Calculated properties

Compound; Space group; Case; Functional; Remark; Result; experiment
Ag2ScInBr6; R3; -; HSEsol+SOC; -; calculated smallest direct gap 3.183 eV; -
monoclinic barium magnesium arsenide (Ba3Mg2As4); C2/m, #12; at 1.5 GPa; HSE06; -; calculated smallest direct gap 0.269 eV; -
SrMg2N2; P-3m1; +2% biaxial strain in the (0001) plane; r²SCAN0; -; "calculated smallest direct gap 3.901 eV; energy relative to the unstrained cell 7.866 meV/atom; mean in-plane stress, positive in tension 4.447 GPa"; -
trigonal magnesium cadmium oxide (Mg2CdO3); P-3m1, #164; -; HSE12; -; calculated smallest direct gap 4.250 eV; -
tetragonal francium rubidium tantalum oxide (FrRb2TaO4); I-42m, #121; -2% (001) biaxial strain; HSE06; -; calculated smallest direct gap 4.851 eV; -
Ge13C; I-4m2; +1% biaxial strain in the (001) plane; HISS; doubtful; calculated smallest direct gap 0.375 eV; -
monoclinic Hf2PtSSe3Te2; Cm, #8; +2% (001) biaxial strain; M05; -; calculated smallest direct gap 1.938 eV; -
Sr4SbBiO; I4mm; -; HSEsol; -; calculated smallest direct gap 1.645 eV; -
monoclinic calcium zinc oxide (CaZn4O5); C2/m, #12; -; HSE06; -; calculated smallest direct gap 3.207 eV; -
Cu2O; P43212; -; HSEsol; -; calculated smallest direct gap 1.118 eV; Cu2O (Pn-3m): band gap 2.1 eV (298 K)
3R-GaSe; -; [11-20]–[1-100] shear strain: +1.5%; evGW@r²SCAN; -; calculated smallest direct gap 2.485 eV; unstrained GaSe (R3m): band gap 2.1 eV (Photoluminescence)
tetragonal Ga2MgN4Si; I-42m, #121; +3% (001) biaxial strain; PBEsol+D3(BJ); -; calculated smallest direct gap 2.732 eV; -
trigonal ordered Rb0.5Na0.5ZnAs; P-3m1, #164; -; AM05; -; calculated smallest direct gap 0.369 eV; -
orthorhombic ordered Mg0.25Cd0.25Zn0.5Se; Amm2, #38; -; evGW@r²SCAN; -; calculated smallest direct gap 2.756 eV; -
rhombohedral gold rhodium sulfide (AuRhS2); R-3m, #166; -; HSE06; -; calculated smallest direct gap 2.432 eV; -
orthorhombic AgAuCa2Se2Te4Y2; Amm2, #38; -; DD-r²SCANH+SOC; -; calculated smallest direct gap 1.635 eV; -
tetragonal MgNSY; P4/mmm, #123; -; HSE06; -; calculated smallest direct gap 1.976 eV; -
rhombohedral lithium scandium tantalum oxide (LiSc2TaO6); R3, #146; (0001) plane strained biaxially by +2.25%, remaining dimensions unchanged; GW (G0W0@PBEsol); -; calculated smallest direct gap 6.242 eV; -
trigonal rubidium gold selenide (RbAu3Se2); P-3m1, #164; -; WC; -; calculated smallest direct gap 1.950 eV; -
orthorhombic IrPS; Pmn21, #31; -; HSEsol; -; calculated smallest direct gap 2.411 eV; -
CsSnFBr2; P21/m; at 1.5 GPa; BEEF-vdW; -; calculated smallest direct gap 2.879 eV; -
B3P2Sb; P3m1; +1% biaxial strain in the (0001) plane; HSE06; -; "calculated smallest direct gap 2.244 eV; energy relative to the unstrained cell 3.005 meV/atom; mean in-plane stress, positive in tension 3.583 GPa"; -
trigonal AlAsGa2P2; P3m1, #156; +3.6% (0001) biaxial strain; HSE06; -; calculated smallest direct gap 1.653 eV; -
rhombohedral sodium iridium telluride (NaIrTe2); R3m, #160; -; mBJ; -; calculated smallest direct gap 1.263 eV; -